DFT results

| Formula | Symmetry | Theory | Remark | Formation energy [eV per atom] | lab value |
|---|---|---|---|---|---|
| ScAl2Si | I-4m2 | hybrid DFT (HSE06) | doubtful: it includes the strain energy of another functional's geometry | -0.41 | - |
| Ru3Zr5 | P4/mmm, #123 | DFT (r2SCAN) | - | -0.53 | - |
| BeZn2S2Te | Imm2 | DFT (r2SCAN) | - | -0.80 | - |
| LaMgNO | Pmc21, #26 | DFT (LDA) | - | -2.17 | - |
| Al2BRh6 | Fm-3m, #225 | DFT (r2SCAN) | - | -0.56 | - |
| AgIn2SnSr | I4mm, #107 | DFT (r2SCAN) | - | -0.43 | - |
| CdPb4S5 | Immm | DFT-PBEsol | - | -0.55 | - |
| Ni3Ti2 | C2/m, #12 | SevenNet-l3i5 (machine-learned potential) | - | -0.44 | - |
| Cu4Si | Im-3m, #229 | DFT (r2SCAN) | - | 0.25 | - |
| AtH4N | Imm2, #44 | DFT-PBEsol | - | -0.50 | - |
| AlC2PV4 | P-6m2, #187 | PET-OMAD-S (machine-learned potential) | - | -0.69 | - |
| La2MgO6Ti | R-3, #148 | hybrid DFT (HSE06) | - | -3.40 | - |
| CuTl3P2Te2 | P-4m2 | DFT-PBEsol | - | 0.07 | - |
| TaNbN2 | Fmmm | PET-OMAD-S (machine-learned potential) | - | -0.86 | - |
| Al3In3P4As2 | P3m1 | DFT (r2SCAN) | - | -0.51 | - |
| AlC4Hf2Zr | Pmmm, #47 | DFT (r2SCAN) | - | -0.62 | - |
| CdZn2S2Se | C222 | DFT-PBEsol | - | -0.58 | - |
| Ga2K2S2SeTe | Pm, #6 | DFT (r2SCAN) | - | -0.90 | - |
| InPd3 | P63/mmc, #194 | DFT (r2SCAN) | - | -0.48 | InPd3 (I4/mmm): formation enthalpy = -212.6 kJ/mol (powder, 320 K, liquid-tin solution calorimetry) |
| In3P3S3Tl2 | Pm, #6 | hybrid DFT (HSE06) | - | -0.26 | - |
| Hf3MgN4 | Pm-3m, #221 | RPA@r²SCAN | - | -1.71 | - |
| GeNaP | P63mc, #186 | hybrid DFT (HSE06) | - | -0.31 | - |
| Lu2O4S3Sc2 | Amm2, #38 | optB86b-vdW | doubtful: it includes the strain energy of another functional's geometry | -3.00 | - |
| half-Heusler RhScTe | - | RPA@r²SCAN | - | -1.13 | - |